First-principles data

DFT (PBE) gives fluorite-type strontium chloride an atomic volume of 29 Å³/atom. In experiments on it, the volume is 28.30 Å³/atom (diffraction).

rSCAN gives orthorhombic Hf₂ZrTaSi₄ in Pmmm (under 12 GPa) a near-Fermi-level density of states (DOS, window half-width ≈ 0.2 eV) of 0.447 states/eV per atom.

DFT (PBEsol) gives Hg5S3Se2 in R3m (-1% biaxial strain in the (0001) plane) an atomic volume of 27 Å³/atom.

GLLB-SC gives cubic calcium sulfate (CaSO₄) in F4̄3m (+0.5% strain applied along the [001] axis) a calculated energy gap of 11.0 eV.

r2SCAN meta-GGA gives monoclinic InAlO₃ in Cm (-0.75% strain applied along the [001] axis) an effective mass of electrons of 0.29 mₑ.

HSE06@PBE predicts that B6N5P in R3 (-3.6% biaxial strain in the (0001) plane) has a calculated direct band gap of 4.568 eV.

WC predicts that Ti₂CSn MAX phase ((0001)-plane biaxial strain: +1.6%) (remark: without LO-TO splitting) has a highest Γ-point phonon frequency of 606 cm-1.

MACE-MPA-0 (machine-learned potential) gives trigonal ZrTa₂C₂Si in P3̄m1 an atomic volume of 14 Å³/atom.

r2SCAN meta-GGA predicts that rhombohedral Ag₃SCl in R3 (remark: without LO-TO splitting) has a highest Γ-point phonon frequency of 275 cm-1.

TPSS gives Mn5S8 in C2/m a calculated energy gap of 0.0 eV.

WC predicts that tetragonal PbSnZr₂O₆ in P4/mmm has a calculated direct band gap of 1.976 eV.

rigid-ion Morse (force field) gives polar orthorhombic zirconium dioxide (+1.5% strain applied along the [001] axis) an atomic volume of 12 Å³/atom. In the lab, unstrained ZrO2 (Pca21) shows a volume of 11.28 Å³/atom (diffraction).

PET-OMat-S (machine-learned potential) gives tetragonal CoAgAl₂ in P4/mmm ((001)-plane biaxial strain: -2%) a lowest q = 0 optical phonon frequency ν_opt (minus sign if imaginary) of 76.84 cm-1.

HSE06@PBE predicts that BaSrHf2O6 in P4/mmm (+1.5% biaxial strain in the (110) plane) has a calculated energy gap of 5.3 eV.

MACE-MPA-0+D3(BJ) (machine-learned potential) gives orthorhombic ordered Hf₀.₂₅Zr₀.₇₅O₂ in Pmm2 ((001)-plane biaxial strain: -1%) an atomic volume of 11 Å³/atom.

MS2 gives tetragonal YGaN₂ in I4₁/amd an effective mass of electrons of 0.41 mₑ.

r2SCAN meta-GGA predicts that WTiO4 in Pmn21 has a heat of formation of -2.6 eV atom⁻¹.

r2SCAN+D4 gives CdZn3Se2Te2 in Pm (at 1.5 GPa) an effective mass of electrons of 0.11 mₑ.

DFT (PBEsol) gives orthorhombic Ti₂N₂O in Cmc2₁ (remark: without LO-TO splitting) a highest Γ-point phonon frequency of 870 cm-1.

SevenNet-l3i5 (machine-learned potential) gives monoclinic IrCu in C2/m a compression modulus of 195 GPa.

DFT (PBEsol) predicts that orthorhombic TiHf₂NbO₈ in Cmm2 has an atomic volume of 12 Å³/atom.

DFT (PBE) predicts that trigonal GaAlAsSb in P3m1 has a calculated direct band gap of 0.149 eV.

DFT (PBE) gives orthorhombic ordered WGe₀.₆Si₁.₄ in Fmm2 ((001)-plane biaxial strain: +0.75%) an atomic volume of 14 Å³/atom.

DFT (PBEsol) gives orthorhombic vanadium monosulfide (VS) in Cmcm an atomic volume of 13 Å³/atom. Measurements on VS (P63/mmc) find a volume of 14.21 Å³/atom (diffraction).